* orthorhombic Ga$_2$AlAs$_3$ (Imm2), -1% biaxial strain parallel to (001): GFN1-xTB (tight binding) volume 23.0 Å³ per atom
* monoclinic H$_4$MgO$_2$BrCl (Cm): PBE volume 14.8 Å³ per atom
* orthorhombic Hf$_2$TiWO$_8$ (Pmmm): PBEsol volume 11.6 Å³ per atom
* hexagonal indium monotelluride (InTe) (P6$_3$/mmc): MACE-MPA-0+D3(BJ) (machine-learned potential) volume 35.3 Å³ per atom [experimental value: InTe (Fm-3m): volume = 29.22 Å³/atom (diffraction)]